Computed values

We ran r2SCAN+D3(BJ) on scheelite-type ScVO4 in I41/a (+0.75% biaxial strain in the (001) plane) and found that its computed lowest direct band-gap energy E_dir is 2.764 eV. As measured, unstrained ScVO4 (I41/amd) has an optical gap of 3.49 eV (77 K, lowest band of the luminescence excitation spectrum). We ran r²SCAN on Pd4SnBi in F-43m (keeping the Ag4SnBi lattice) and found that its average nearest-neighbor distance ⟨d_NN⟩ is 2.984 Å and its mean distance d_avg of the 6 nearest atoms from the Pd site is 2.822 Å. We ran HSE on Ta2ZnAl in I4/mmm (keeping the Ta2AuAl lattice) and found that its computed energy gap is 0.00 eV. We ran r²SCAN on InGaAl2N4 in P-42m and found that its atomic volume is 11.9 Å3/atom. When Tl3TaTe4 in I-43m is calculated with HSE, the atomic volume is 37.4 Å3/atom. We ran LDA on RuRh2 in P-3m1 and found that its density of states N(E) averaged over approximately E_F ± 0.2 eV is 1.040 states/eV per atom and its Fermi-surface average of v_F is 5.595 10⁵ m/s. When Hf2GaBi3 in P-4m2 is calculated with PET-MAD-S 1.6 (machine-learned potential), the softest optical mode frequency at q = 0 (negative if unstable) is 50.30 cm^-1. We ran r²SCAN on La3FeBi in R3m ((0001) in-plane biaxial strain of -2%) and found that its softest optical mode frequency at q = 0 (negative if unstable) is 39.97 cm^-1. We ran PET-OMat-S (machine-learned potential) on Rh10ZnCd in I4/mmm and found that its polycrystalline transverse sound velocity is 2.939 km/s and its Debye temperature (elastic) is 400.1 K. We ran r²SCAN on CoNiGa2Ge2 in P-4m2 and found that its atomic volume is 14.2 Å3/atom. We ran GGA-PBEsol on ordered Ga0.75Al0.25P0.25As0.75 in Pmm2 ((001) in-plane biaxial strain of +3%) (remark: doubtful: two programs disagree under PBEsol) and found that its mean high-frequency relative permittivity is 12.64 and its polarization-averaged long-wavelength refractive index is 3.555. We ran HSE on CaAu2In in P4/mmm and found that its formation energy is -0.50 eV atom⁻¹. We ran LDA on PtCuAl in Imm2 and found that its density of states N(E) averaged over approximately E_F ± 0.2 eV is 0.278 states/eV per atom and its Fermi-surface average of v_F is 9.467 10⁵ m/s. We ran PET-OMat-S (machine-learned potential) on Au3Sn6Bi2Sb in C2/m and found that its formation energy is -0.08 eV atom⁻¹. We ran GGA-PBEsol on Sr2BeP2 in Cmc2_1 and found that its density of states N(E) averaged over approximately E_F ± 0.2 eV is 0.097 states/eV per atom, its polycrystalline shear modulus in the Voigt-Reuss-Hill approximation is 29.97 GPa, its Young's modulus (Voigt–Reuss–Hill average) is 74.67 GPa, its Poisson's ratio (Hill) is 0.246, its aggregate compressional wave velocity V_P is 5.091 km/s and its polycrystalline transverse sound velocity is 2.957 km/s. We ran GGA-PBEsol on Ta4WRe in P4/mmm and found that its softest optical mode frequency at q = 0 (negative if unstable) is 76.06 cm^-1. When ZnAt2 in I-42d is calculated with rev-vdW-DF2, the CBM effective mass is 0.18 m_0. When VTaGe4 in C2/m (P = 20 GPa) is calculated with r²SCAN (remark: without LO-TO splitting), the maximum zone-center phonon frequency (no LO-TO splitting) is 306 cm^-1. When wurtzite BP in P6_3mc ((11-20) in-plane biaxial strain of +1.5%) is calculated with WC, the E_strain is 7.197 meV atom⁻¹ and the average in-plane stress (σ_xx + σ_yy)/2 (tensile > 0) is 6.289 GPa. When FeNi2Te4 in C2/m is calculated with N12 (remark: doubtful: the average over energy may be far from the value at the Fermi level itself, and can even change the other way), the density of states N(E) averaged over approximately E_F ± 0.2 eV is 0.758 states/eV per atom. We ran r2SCANh on ordered Zn2PbSe2Te0.5S0.5 in Cm and found that its computed energy gap is 2.06 eV. We ran r²SCAN on InSbO2 in P6_3/mmc and found that its atomic volume is 16.0 Å3/atom. When Fr2MoOI5 in I4mm (-4.5% uniaxial deformation along [110]) is calculated with GGA-PBEsol (remark: not the ground state), the largest local spin magnetic moment μ_spin is 0.413 μ_B, the E_strain is 2.420 meV atom⁻¹ and the tension-positive uniaxial stress is -0.403 GPa. We ran HSE on PbSn5Te6 in C2/m and found that its atomic volume is 32.5 Å3/atom.